Simulation summary

crystal, space group, case, experimental value, functional, remark, K_0 [GPa]
magnesium silicide (Mg2Si), No. 225, -, bulk modulus = 55 GPa, AM05, -, 58
rhodium (Rh), -, -, bulk modulus = 270.4 GPa (300 K), GFN1-xTB (tight binding), -, 193
HfTiV2O8, Cm, -, -, MACE-MPA-0 (machine-learned potential), -, 136
magnesium silicon nitride (MgSiN2), No. 160, on the lattice of MgGeN2, unstrained MgSiN2 (Pna21): bulk modulus = 184 GPa (powder), LDA, -, 107
Ba2Ta2O7 (barium tantalum oxide), No. 227, -, -, MACE-MPA-0+D3(BJ) (machine-learned potential), -, 144
Pt-Cd compound PtCd2, No. 225, on the lattice of PtGa2, -, MACE-MPA-0 (machine-learned potential), -, 252
Ba2CaTi3O9 (barium calcium titanium oxide), No. 65, -, -, PBEsol, -, 183
CsHgF3 (cesium mercury fluoride), No. 221, on the lattice of CsPbF3, -, PET-MAD-S 1.6 (machine-learned potential), -, 22
cubic BaNbO3, -, -, -, PBE, -, 170
NaFe4BiO8 (sodium iron bismuth oxide), No. 160, -, -, SevenNet-0 (machine-learned potential), not the ground state, 91
Sr2ZrTiO6, Amm2, -, -, MACE-MPA-0 (machine-learned potential), -, 123
trigonal selenium, -, -, bulk modulus = 8.3 GPa (298 K), PBE+D3(BJ), doubtful: it relaxed to a cell whose proportions differ from the given one's by over 8%, 28